Simulation summary

r²SCAN+SOC gives A15 V3Au [Pm-3n] (+0.8% biaxial strain in the (110) plane) a density of states within about 0.2 eV of the Fermi level of 1.633 states/eV per atom, an energy relative to the unstrained cell of 1.724 meV/atom and a mean in-plane stress, positive in tension of 2.455 GPa.
PBEsol0 predicts that Ni2GeO4 [Fd-3m] (ε_biax = -2% in the (001) plane) (remark: without LO-TO splitting) has a top optical phonon of 811 cm⁻¹.
vdW-DF predicts that the Cu-Ga compound Cu7Ga [Fm-3m] (constrained to the Cu7Si lattice) (remark: doubtful: the k-mesh, or the interpolation on it, may be too coarse) has a density of states within about 0.2 eV of the Fermi level of 0.244 states/eV per atom.
Experiment gives LiBaSb (P63/mmc) a volume of 31.22 Å³/atom (293 K, diffraction). r2SCAN meta-GGA predicts that LiBaSb [P63/mmc] has a volume of 32.1 Å³ per atom.
r2SCAN meta-GGA gives K4Ca2Cd2Bi3Sb [Fmm2] a mean electron mass of 0.09 electron masses.
DFT-LDA gives CaZn3SeTe3 [R3m] (+0.8% biaxial strain in the (0001) plane) a volume of 29.2 Å³ per atom.
HSE06 hybrid DFT predicts that the Mg-Ag-Zn compound Mg2AgZn3 [R-3m] has a theoretical band gap of 0.00 eV.
In experiments on unstrained CuAlS2 (chalcopyrite, I-42d), the refractive index is 2.4. r²SCAN+D3(BJ) gives chalcopyrite CuAlS2 (+2% uniaxial deformation along [001]) a lowest optical phonon at the zone centre (negative if imaginary) of 83.44 cm⁻¹, a mean electronic relative permittivity of 6.029, a long-wavelength refractive index (mean over directions) of 2.455 and a birefringence (extraordinary less ordinary index) of 0.005.
PET-OMAD-S (machine-learned potential) predicts that ordered AlP0.2As0.2Sb0.6 [Imm2] (under 1 GPa) has a volume of 25.5 Å³ per atom.
r²SCAN+SOC predicts that the Y-Cu-Au compound YCuAu2 [I4/mmm] (constrained to the YPtAu2 lattice) has a density of states within about 0.2 eV of the Fermi level of 0.480 states/eV per atom and a mean Fermi velocity of 4.734 10⁵ m/s.
Measurements on unstrained BiVO4 (I41/amd) find a highest zone-centre phonon of 858 cm⁻¹ (Raman). vdW-DF-cx gives tetragonal zircon BiVO4 [I4_1/amd] (ε_biax = +2.25% in the (001) plane, all other strains zero) (remark: without LO-TO splitting) a top optical phonon of 830 cm⁻¹.
r2SCAN meta-GGA gives K2CaMgAs2 (potassium calcium magnesium arsenide) [P-4m2] (remark: doubtful) a hole mass (harmonic mean over directions) of 1.893 m_e.
HSE06 hybrid DFT predicts that the K-Au compound KAu [Fm-3m] has a volume of 40.1 Å³ per atom.
MACE-MPA-0 (machine-learned potential) predicts that Cd3SSe2 [P3m1] (remark: without LO-TO splitting) has a top optical phonon of 262 cm⁻¹.
DFT (PBEsol) gives NaLa2TaSO5 [Pc] a static permittivity of 19.2.
DFT (PBEsol) predicts that the Lu-Pd compound LuPd [Cmcm] has a density of states within about 0.2 eV of the Fermi level of 0.614 states/eV per atom and a mean Fermi velocity of 5.400 10⁵ m/s.